Computed values

| compound | space group | system | method | remark | result | measured |
|---|---|---|---|---|---|---|
| RbLaZr₂O₆ | Amm2 | +2.4% biaxial strain parallel to (001), zero out-of-plane strain | PET-MAD-S 1.6 (machine-learned potential) | - | energy relative to the unstrained cell 17.61 meV/atom; mean in-plane stress, positive in tension 7.765 GPa | - |
| B2 LiAu | - | - | SCAN | - | density of states within about 0.2 eV of the Fermi level 0.211 states/eV per atom; mean Fermi velocity 9.426 10⁵ m/s | - |
| Mn3Ni3BiP2 | P-6 | - | SevenNet-l3i5 (machine-learned potential) | without LO-TO splitting | top optical phonon 373 cm⁻¹ | - |
| MnFe2CoNi8 | Pmm2 | +1.6% biaxial strain in the (010) plane, other dimensions held | GGA-PBEsol | - | net moment 1.3 μB per atom | - |
| theta-Al₂O₃ | - | - | PET-OMAD-S (machine-learned potential) | - | volume 9 Å³ per atom | volume = 9.37 Å³/atom (diffraction) |
| β-NaS | - | - | GGA-PBEsol | - | energy relative to the P-62m structure 0.37 meV/atom | - |
| Pb₂TiSnO₆ | Pmm2 | biaxially strained by -1.2% in the (001) plane | SevenNet-0 (machine-learned potential) | doubtful: it relaxed to a cell whose proportions differ from the given one's by over 8% | volume 15 Å³ per atom | - |
| gamma-TiAl | - | - | AM05 | - | density of states within about 0.2 eV of the Fermi level 0.896 states/eV per atom; mean Fermi velocity 3.714 10⁵ m/s; energy relative to the P-6m2 structure -159.2 meV/atom | - |